DFT results

Ba2La2SbAs (space group Cmcm, no. 63)
functional: DFT (PBEsol)
remark: doubtful: it relaxed to a cell whose proportions differ from the given one's by over 8%
volume per atom: 34.3 Å3/atom

YPt5Al2 (space group I4/mmm)
functional: MACE-MPA-0 (machine-learned potential)
volume per atom: 16.0 Å3/atom

TiNb3S8 (space group P-3m1, no. 164)
functional: rev-vdW-DF2
volume per atom: 18.9 Å3/atom

YZrGe (space group I4/mmm)
functional: r2SCAN meta-GGA
volume per atom: 22.9 Å3/atom

Te2SeSO8 (space group Cm, no. 8)
functional: r2SCAN meta-GGA
volume per atom: 15.2 Å3/atom

Fe (space group P6/mmm, no. 191)
functional: DFT (PBEsol)
remark: doubtful
volume per atom: 10.3 Å3/atom
lab value: Fe (Im-3m): volume = 11.73 Å³/atom (diffraction)

Ta8Nb5 (space group P-1)
functional: DFT (PBEsol)
volume per atom: 17.6 Å3/atom

Hf7Ti5N16 (space group Pm)
functional: PET-OMAD-S+D3(BJ) (machine-learned potential)
volume per atom: 10.7 Å3/atom

Ti4Zn (space group Fmmm)
functional: DFT (PBEsol)
volume per atom: 15.9 Å3/atom

Gd2Bi2S3O3 (space group Cm, no. 8)
functional: MACE-MPA-0 (machine-learned potential)
volume per atom: 23.4 Å3/atom

LaPtSi2 (space group Cmcm, no. 63)
functional: PET-OMat-S (machine-learned potential)
volume per atom: 19.8 Å3/atom

Ti2Au2AlTl (space group P-4m2, no. 115)
functional: DFT (PBEsol)
volume per atom: 19.6 Å3/atom

Ag2CdGeSe3Te (space group Cm, no. 8)
functional: r2SCAN meta-GGA
volume per atom: 27.8 Å3/atom

InSn (space group I41/amd, no. 141)
functional: PET-OMat-S (machine-learned potential)
volume per atom: 27.8 Å3/atom

Bi2SiO5 (space group Cmc21)
functional: r2SCAN meta-GGA
volume per atom: 14.0 Å3/atom

Mg4NbPd5 (space group P4/mmm, no. 123)
functional: PET-MAD-S 1.6 (machine-learned potential)
volume per atom: 15.8 Å3/atom

V2Pt3 (space group I4/mmm, no. 139)
functional: MACE-MPA-0 (machine-learned potential)
volume per atom: 14.6 Å3/atom

Mg2Cu3Ga (space group P63/mmc, no. 194)
functional: r2SCAN meta-GGA
volume per atom: 14.5 Å3/atom

VCo3Ni3 (space group P63/m, no. 176)
functional: DFT (PBEsol)
volume per atom: 10.6 Å3/atom

Y3PdZn2 (space group P4/mmm, no. 123)
functional: MACE-MPA-0 (machine-learned potential)
volume per atom: 22.5 Å3/atom

CsCuCdSeS (space group C2/m)
functional: DFT-LDA
volume per atom: 26.3 Å3/atom

RhPt2B (space group Pmmn)
functional: DFT (PBEsol)
volume per atom: 12.8 Å3/atom

CsAuC2 (space group C2/m, no. 12)
functional: HSE06 hybrid DFT
volume per atom: 30.5 Å3/atom

Na4UO5 (space group I4/m, no. 87)
functional: N12
volume per atom: 13.1 Å3/atom

Sr2Ni4Mg5Zn (space group Cmmm, no. 65)
functional: DFT (PBEsol)
volume per atom: 19.4 Å3/atom

CdMgZnO3 (space group Cmc21, no. 36)
functional: MACE-MPA-0 (machine-learned potential)
volume per atom: 13.6 Å3/atom

CaNiPd3Ga6 (space group P-6m2, no. 187)
functional: r2SCAN meta-GGA
volume per atom: 16.3 Å3/atom

Co2PdCuO (space group P4/mmm, no. 123)
functional: DFT (PBEsol)
volume per atom: 11.4 Å3/atom

NaLa2TlSe3S (space group Pm, no. 6)
functional: DFT (PBEsol)
volume per atom: 28.9 Å3/atom

Mg2GeSiN4 (space group I-4, no. 82)
functional: MACE-MPA-0 (machine-learned potential)
volume per atom: 11.5 Å3/atom

Cd5HgS3Te2Se (space group Cm)
functional: DFT (PBEsol)
volume per atom: 28.4 Å3/atom

Mg5Au3 (space group I4/mcm, no. 140)
functional: PET-OMat-S (machine-learned potential)
volume per atom: 19.2 Å3/atom